{"formula": "YGaN2", "sg": "P3m1", "xc": "PET-OMat-S (machine-learned potential)", "bulk modulus K [GPa]": 121}
{"formula": "ZnMgK2F6", "sg": "Fm-3m", "xc": "DFT-PBEsol", "bulk modulus K [GPa]": 77}
{"formula": "B3N2P", "sg": "Imm2", "xc": "DFT-PBEsol", "bulk modulus K [GPa]": 272}
{"formula": "zinc-blende gallium(III) nitride", "xc": "DFT-PBEsol", "bulk modulus K [GPa]": 188, "experimental value": "GaN (P63mc): bulk modulus 210 GPa (isotropic average of measured elastic constants)"}
{"formula": "InSc2Na3S6", "sg": "C2/m", "xc": "PET-OMAD-S (machine-learned potential)", "bulk modulus K [GPa]": 51}
{"formula": "V2TaN3", "sg": "P-6m2", "xc": "PET-MAD-S 1.6 (machine-learned potential)", "bulk modulus K [GPa]": 292}
{"formula": "ZnCu", "sg": "Pm-3m", "case": "cell parameters taken from AuZn", "xc": "DFT-PBEsol", "bulk modulus K [GPa]": 35, "experimental value": "unstrained ZnCu (Pm-3m): bulk modulus 116.1 GPa (298 K, adiabatic, from single-crystal elastic constants, ultrasonic)"}
{"formula": "PtRuHfSi2", "sg": "I-4m2", "xc": "PET-OMat-S (machine-learned potential)", "bulk modulus K [GPa]": 197}
{"formula": "CsCl-type MgLu", "xc": "DFT-PBEsol", "bulk modulus K [GPa]": 47}
{"formula": "BGa2AlN4", "sg": "P-42m", "xc": "PET-OMat-S (machine-learned potential)", "bulk modulus K [GPa]": 209}
{"formula": "wurtzite mercuric sulfide", "sg": "P6_3mc", "xc": "DFT-PBEsol", "bulk modulus K [GPa]": 60, "experimental value": "HgS (α (cinnabar), P3121): bulk modulus 19.4 GPa (298 K)"}
{"formula": "marcasite iron(II) disulfide", "xc": "PET-OMAD-S (machine-learned potential)", "bulk modulus K [GPa]": 163, "experimental value": "bulk modulus 146.5 GPa (powder, high-pressure X-ray diffraction)"}